* β-SnS, +3% biaxial strain in the (001) plane: PET-OMAD-S (machine-learned potential) V/N 23.9 Å³ per atom; vs measured: unstrained SnS (Pnma): volume 24.19 Å³/atom (diffraction)
* Ti2SnSe6 [C2/m]: r²SCAN+rVV10 V/N 24.3 Å³ per atom
* GeSi5 [P2/c], +2% biaxial strain in the (001) plane: PBEsol V/N 20.9 Å³ per atom
* ThRhAs [P4/nmm]: SevenNet-l3i5 (machine-learned potential) V/N 23.8 Å³ per atom